{"compound": "intermetallic V7In", "space_group": "I4/mmm", "method": "DFT-r2SCAN", "largest atomic moment [μB]": 1.63, "magnetisation [T]": 0.00, "size of the spin polarisation at Fermi level [%]": 0.00, "lead of parallel spins over the best other order [meV per magnetic atom]": -67}
{"compound": "Ba3CdCr4(PO4)8", "space_group": "P1", "method": "r2SCAN+U", "remark": "the magnetic order is undecided", "largest atomic moment [μB]": 1.82, "magnetisation [T]": 0.15, "lead of parallel spins over the best other order [meV per magnetic atom]": 0.0}
{"compound": "NiGa14AlO24", "space_group": "P1", "method": "HSEsol", "remark": "the magnetic order is undecided", "largest atomic moment [μB]": 0.84, "magnetisation [T]": 0.03}
{"compound": "Gd7TmGa8O24", "space_group": "Cm", "method": "DFT-r2SCAN", "remark": "4f moments left out; the magnetic order is undecided", "largest atomic moment [μB]": 6.86, "magnetisation [T]": 0.18, "lead of parallel spins over the best other order [meV per magnetic atom]": -2}
{"compound": "intermetallic MnNi15Al4", "space_group": "P4/mmm", "method": "DFT-r2SCAN", "largest atomic moment [μB]": 3.55, "magnetisation [T]": 0.48, "size of the spin polarisation at Fermi level [%]": 44, "lead of parallel spins over the best other order [meV per magnetic atom]": 12}
{"compound": "cadmium indium chromium sulfide (CdInCrS4)", "space_group": "Imma", "method": "r2SCAN+rVV10", "largest atomic moment [μB]": 2.77, "magnetisation [T]": 0.00, "lead of parallel spins over the best other order [meV per magnetic atom]": -9}
{"compound": "barium indium iridium oxide (Ba2InIrO6)", "space_group": "P-3m1", "method": "DFT-r2SCAN", "remark": "the magnetic order is undecided", "largest atomic moment [μB]": 0.86, "magnetisation [T]": 0.16, "size of the spin polarisation at Fermi level [%]": 100, "lead of parallel spins over the best other order [meV per magnetic atom]": 2}
{"compound": "yttrium bismuth chromium oxide (Y6Bi17CrO36)", "space_group": "P1", "method": "DFT-r2SCAN", "remark": "the magnetic order is undecided", "largest atomic moment [μB]": 2.39, "magnetisation [T]": 0.03, "lead of parallel spins over the best other order [meV per magnetic atom]": 0.0}
{"compound": "intermetallic Ta4Ni3", "space_group": "P6/mmm", "method": "r2SCAN+rVV10", "remark": "the magnetic order is undecided", "largest atomic moment [μB]": 0.16, "magnetisation [T]": 0.00, "size of the spin polarisation at Fermi level [%]": 0.00, "lead of parallel spins over the best other order [meV per magnetic atom]": -2}
{"compound": "hafnium tungsten oxide (Hf15WO32)", "space_group": "P1", "method": "DFT-r2SCAN", "remark": "the magnetic order is undecided", "largest atomic moment [μB]": 0.92, "magnetisation [T]": 0.04, "lead of parallel spins over the best other order [meV per magnetic atom]": 0.0}
{"compound": "gallium chromium oxide (GaCrO3)", "space_group": "C2/c", "method": "r2SCAN+U", "largest atomic moment [μB]": 2.44, "magnetisation [T]": 0.00, "lead of parallel spins over the best other order [meV per magnetic atom]": -6}
{"compound": "intermetallic ZrMn6Sn6", "space_group": "P6/mmm", "method": "DFT-r2SCAN", "largest atomic moment [μB]": 3.63, "magnetisation [T]": 0.00, "size of the spin polarisation at Fermi level [%]": 0.00, "lead of parallel spins over the best other order [meV per magnetic atom]": -25, "measured": "ordered moment 2.11 μB (for Mn, at 2 K, by neutron diffraction)"}
{"compound": "Zr11Co4Al9", "space_group": "Cmmm", "method": "DFT-r2SCAN", "largest atomic moment [μB]": 0.97, "magnetisation [T]": 0.00, "size of the spin polarisation at Fermi level [%]": 0.00, "lead of parallel spins over the best other order [meV per magnetic atom]": -29}
{"compound": "intermetallic Ti6Co5", "space_group": "Cmmm", "method": "DFT-r2SCAN", "largest atomic moment [μB]": 1.36, "magnetisation [T]": 0.18, "size of the spin polarisation at Fermi level [%]": 44, "lead of parallel spins over the best other order [meV per magnetic atom]": 19}
{"compound": "copper tungsten oxide (Cu3WO6)", "space_group": "Pa-3", "method": "DFT-r2SCAN", "largest atomic moment [μB]": 0.61, "magnetisation [T]": 0.00, "lead of parallel spins over the best other order [meV per magnetic atom]": -23}
{"compound": "potassium palladium fluoride (K2PdF5)", "space_group": "Cmcm", "method": "r2SCAN+rVV10", "largest atomic moment [μB]": 0.45, "magnetisation [T]": 0.00, "lead of parallel spins over the best other order [meV per magnetic atom]": -56}
{"compound": "Zn2CoTeO6", "space_group": "C2/c", "method": "r2SCAN+U", "remark": "the magnetic order is undecided", "largest atomic moment [μB]": 2.60, "magnetisation [T]": 0.00, "lead of parallel spins over the best other order [meV per magnetic atom]": 0.0}
{"compound": "nickel scandium tungsten oxide (NiSc7W12O48)", "space_group": "P1", "method": "DFT-r2SCAN", "remark": "the magnetic order is undecided", "largest atomic moment [μB]": 2.08, "magnetisation [T]": 0.03, "lead of parallel spins over the best other order [meV per magnetic atom]": 0.0}
{"compound": "CuInCr4S8", "space_group": "F-43m", "method": "DFT-r2SCAN", "largest atomic moment [μB]": 2.70, "magnetisation [T]": 0.00, "lead of parallel spins over the best other order [meV per magnetic atom]": -3, "measured": "ordered moment 2.54 μB (A-site ordered spinel (breathing pyrochlore), for Cr, 2 K, powder neutron diffraction)"}
{"compound": "ordered Ca3Fe2Zr1.75Ti0.25SiO12", "space_group": "P-1", "method": "r2SCAN+U", "largest atomic moment [μB]": 3.78, "magnetisation [T]": 0.00, "lead of parallel spins over the best other order [meV per magnetic atom]": -11}
{"compound": "GdBiBr6", "space_group": "C2", "method": "r2SCAN+rVV10", "remark": "the magnetic order is undecided", "largest atomic moment [μB]": 6.97, "magnetisation [T]": 0.29, "lead of parallel spins over the best other order [meV per magnetic atom]": 0.0}
{"compound": "Sc4ZrO", "space_group": "C2/c", "method": "DFT-r2SCAN", "largest atomic moment [μB]": 0.12, "magnetisation [T]": 0.00, "size of the spin polarisation at Fermi level [%]": 0.00, "lead of parallel spins over the best other order [meV per magnetic atom]": -5}
{"compound": "neodymium manganese chromium oxide (Nd8MnCr7O24)", "space_group": "P-1", "method": "r2SCAN+U", "remark": "4f moments left out", "largest atomic moment [μB]": 3.28, "magnetisation [T]": 0.03, "lead of parallel spins over the best other order [meV per magnetic atom]": -36}
{"compound": "zinc aluminum molybdenum oxide (Zn8Al15MoO32)", "space_group": "R-3m", "method": "r2SCANh", "remark": "the magnetic order is undecided", "largest atomic moment [μB]": 1.68, "magnetisation [T]": 0.07}